Calculated properties

When BaZrO3 (Pm-3m) is measured, the Poisson's ratio is 0.237 (polycrystal, 96% dense, 298 K) and the Debye temperature is 544 K (from elastic constants, ultrasonic pulse echo). At the DFT (LDA) level, cubic perovskite BaZrO3 (P4mm starting geometry) shows a relative total energy (Pm-3m phase taken as zero) of 0.00 meV/atom, a ν_VRH of 0.252, a longitudinal wave speed cL in a polycrystal of 6.994 km/s, a polycrystalline transverse sound velocity of 4.025 km/s and a Debye temperature from elastic constants of 547.9 K.
In the lab, Cu (Fm-3m) shows a C44 of 75.7 GPa (fcc). At the DFT (LDA) level, Cu shows an elastic stiffness constant C44 of 99.84 GPa.
At the DFT-PBE level, SrLa (Cmmm) shows a N(E) within ~0.4 eV of EF of 1.640 states/eV per atom.
When unstrained Al2Se3 (Cc) is measured, the volume is 24.63 Å³/atom (diffraction). At the PET-OMat-S+D3(BJ) (machine-learned potential) level, Al2Se3 (P-3m1) (+2.4% [1-100] uniaxial strain) shows a mean atomic volume of 21 A^3/atom.